| compound | case | theory | remark | highest phonon wavenumber at q = 0 (without LO–TO splitting) [1/cm] | lab value |
|---|---|---|---|---|---|
| orthorhombic perovskite potassium niobate | -1.2% equibiaxial strain in (001) | GGA-PBEsol | without LO-TO splitting | 598 | unstrained KNbO3 (orthorhombic perovskite, Amm2): highest zone-centre phonon = 600 cm⁻¹ (ceramic, 300 K, Raman) |